Simulation summary

| crystal | symmetry | system | theory | remark | result | experiment |
|---|---|---|---|---|---|---|
| Mg2Ga2S5 | P-3m1 | +2% biaxial strain in the (0001) plane | HSE06+D3 | - | lattice constant a 3.760 Å; c-axis length 15.19 Å; density ρ 3.111 g/cm³; avg. NN distance r_NN 2.352 Å; shortest bond length from Mg to its first coordination sphere 2.532 Å; longest Mg–neighbour distance in the first coordination sphere 2.634 Å | - |
| Ba3SrPo4 | Pm-3m | - | PET-MAD-S 1.6 (machine-learned potential) | - | formation energy per atom -1.9 eV/atom | - |
| tetragonal ClHTl2 | P4/mmm, no. 123 | - | hybrid DFT (HSE06) | - | formation energy per atom -0.2 eV/atom | - |
| rhombohedral AlGa4InN6 | R3, no. 146 | - | hybrid DFT (HSE06) | - | calculated bandgap energy 3.0 eV | - |
| orthorhombic CoFe3Ni7Pt | Pmmm, no. 47 | +1% biaxial strain in the (001) plane | EAM (force field) | - | E(ε) − E(0) 0.856 meV per atom; average in-plane normal stress (+ tensile, − compressive) 1.173 GPa | - |
| orthorhombic SSe3Zn4 | Pmm2, no. 25 | - | r2SCAN+rVV10 | - | electron effective mass 0.14 m0 | - |
| rhombohedral Cu2GaY4Zn | R-3m, no. 166 | - | DFT (r2SCAN) | - | density of states N(E) averaged over approximately E_F ± 0.2 eV 0.665 states/eV per atom; polycrystalline shear modulus in the Voigt-Reuss-Hill approximation 35.67 GPa; modulus of elasticity (Hill average) 91.65 GPa; elastic stiffness constant C11 123.0 GPa; elastic stiffness constant C12 47.87 GPa; elastic stiffness constant C13 43.97 GPa | - |
| orthorhombic iron tetraboride | - | +3% uniaxial strain along [010] | DFT (PBEsol) | - | average volume per atom 7 Å³ per atom | unstrained FeB4 (Pnnm): volume 7.28 Å³/atom (diffraction) |
| monoclinic AsBiCs4O5 | Cm, no. 8 | on the lattice of Cs4BiSbO5 | DD-RSH-CAM | - | calculated minimum direct band gap 4.898 eV; 50th-percentile optical transition energy 11.00 eV | - |
| orthorhombic Au5Co | Cmmm, no. 65 | - | PET-OMat-S (machine-learned potential) | not the ground state | bulk modulus K 133 GPa | - |
| tetragonal Co4NNi4 | I4/mmm, no. 139 | +1.2% uniaxial strain along [001] | hybrid DFT (HSE06) | - | density of states N(E) averaged over approximately E_F ± 0.2 eV 0.351 states/eV per atom; spin polarization near the Fermi level -41.98 %; maximum spin magnetic moment on a single atom 2.137 μ_B | - |
| FeNi5 | P4/mmm | - | DFT (r2SCAN) | - | density of states N(E) averaged over approximately E_F ± 0.2 eV 0.949 states/eV per atom; spin polarization near the Fermi level -69.83 %; maximum spin magnetic moment on a single atom 2.878 μ_B | - |